Calculated properties

crystal	symmetry	case	theory	remark	result	experiment
Hf4AlN3	P63/mmc	-	DFT-PBE	-	D(E) averaged from about 0.4 eV below to about 0.4 eV above EF 0.240 states/eV per atom	-
Pt5NiGe3Si	Amm2	+2.25% shear strain between [010] and [100]	DFT-PBEsol	-	D(E) averaged from about 0.2 eV below to about 0.2 eV above EF 0.407 states/eV per atom; strain energy per atom 1.512 meV per atom; shear stress component 1.404 GPa	-
MnFe3Pt4	I4/mmm	-	PET-OMat-S (machine-learned potential)	not the ground state; without LO-TO splitting	highest phonon wavenumber at q = 0 (without LO–TO splitting) 239 cm^-1	-
4H-zinc sulphide	-	(0001)-plane biaxial strain: +1.2%	HSE06@PBE	-	calculated min. direct gap 3.085 eV	unstrained ZnS (4H, P63mc): band gap 3.85 eV
GeSiO4	I-4	+2.4% biaxial strain in the (110) plane	DFT-r2SCAN	-	calculated band gap 5.39 eV	-
Co4FePt3	I4/mmm	+3% biaxial strain in the (001) plane	AM05	-	DOS at the Fermi level 1.145 states/eV per atom; electron spin polarization in an energy window around EF -68.82 %; maximum atom-resolved spin moment 2.947 μB	-
K2Fe4O7	P-31m	-	PBE+U	-	average volume per atom 12.8 Å3/atom	-
CaCdPF	P4/nmm	-	r2SCAN0	-	calculated band gap 2.88 eV	-
InGaPSb	Pmm2	(010)-plane biaxial strain: -0.8%	PET-MAD-S 1.6 (machine-learned potential)	without LO-TO splitting	highest phonon wavenumber at q = 0 (without LO–TO splitting) 308 cm^-1	-
T2-Mo5B2Si	-	at 5 GPa	vdW-DF2	-	calculated band gap 0.00 eV	Mo5B2Si (I4/mcm) at ambient pressure: band gap 0 eV (a metal, no gap)
Co3Ge2S2	R-3m	-1.2% [0001] uniaxial strain	DFT-PBEsol	-	average volume per atom 13.1 Å3/atom	-
Sr2HfTiO6	Fm-3m	+1% biaxial strain in the (001) plane	DFT-PBEsol	-	volumetric mass density 6.375 g cm⁻³; mean nearest-neighbour (NN) spacing 2.138 Å; shortest Sr–X distance (X in the first shell) 2.834 Å; maximum first-shell bond length around strontium 2.855 Å; εzz (z normal to the (001) plane) -0.501 %	-
Fe5Mn3	Im-3m	-	MACE-MPA-0 (machine-learned potential)	without LO-TO splitting	highest phonon wavenumber at q = 0 (without LO–TO splitting) 217 cm^-1	-
Cr3FeO6	R3	-	DFT-PBEsol	doubtful	hole eff. mass (directional harmonic avg.) 2.930 m_0	-
Ag2CuSn	P3m1	at 2.5 GPa	DFT (LDA)	-	average volume per atom 16.7 Å3/atom	-
CaCu2O4	I41/a	(001)-plane biaxial strain: -4.5%	DFT-PBEsol	-	calculated band gap 0.58 eV	-
BaLaScO4	I4mm	-	DFT-PBE	-	hole eff. mass (directional harmonic avg.) 1.512 m_0	-
Sr2ZrTiO6	P4mm	-	DFT-PBE	-	average volume per atom 13.6 Å3/atom	-
Ga3AlN4	P3m1	-1% [0001] uniaxial strain	DFT (LDA)	-	calculated min. direct gap 2.230 eV	Ga3AlN4 (alloy, P63mc): band gap 3.95 eV (film, 106 nm, 300 K, spectroscopic ellipsometry)
TaNbFe4In2	R-3m	-	MACE-MPA-0 (machine-learned potential)	-	average volume per atom 14.8 Å3/atom	-
TiWN2	P-6m2	(0001)-plane biaxial strain: -1%	rev-vdW-DF2	-	average vF 2.325 10⁵ m/s	-
ZnSiN2 (zinc silicon nitride)	R3m	(0001)-plane biaxial strain: +1.6%	DFT-PBE	-	lattice constant a 3.138 Å; unit-cell parameter c 15.55 Å; volumetric mass density 4.561 g cm⁻³; mean nearest-neighbour (NN) spacing 1.805 Å; shortest N–X distance (X in the first shell) 1.669 Å; maximum first-shell bond length around nitrogen 2.131 Å	-
SrTi2Mn2O9	Pmmn	-	PBE+U	-	maximum atom-resolved spin moment 3.110 μB	-
Cd4SnSiO8	C2/m	-	DFT-PBEsol	-	ΔEf -1.53 eV/atom	-
Mn3NiN (manganese nickel nitride)	Pm-3m	-	DFT-PBEsol	-	net spin moment 1.42 Bohr magnetons per atom	-
C2Si	P3m1	-	GW (G0W0@PBE)	-	calculated band gap 2.21 eV	-
WHf4C5	R-3m	-	DFT-r2SCAN	-	D(E) averaged from about 0.2 eV below to about 0.2 eV above EF 0.177 states/eV per atom	-
face-centered cubic lithium metal	-	(111)-plane biaxial strain: +1%	DFT-PBE	-	average volume per atom 21.1 Å3/atom	unstrained Li (Fm-3m): volume 21.35 Å³/atom (diffraction)
ZrNbMo2N4	P2/m	(001)-plane biaxial strain: -0.75%	DFT-r2SCAN	-	calculated band gap 0.00 eV	-
Sn3C2Ge	I-4m2	-	DFT-PBE	without LO-TO splitting	highest phonon wavenumber at q = 0 (without LO–TO splitting) 518 cm^-1	-
GeSi3O8	C2	-	PBE+D3(BJ)	-	calculated min. direct gap 4.853 eV	-
InGaSb2	P3m1	+1% [11-20] uniaxial strain	DFT-PBEsol	without LO-TO splitting	highest phonon wavenumber at q = 0 (without LO–TO splitting) 205 cm^-1	-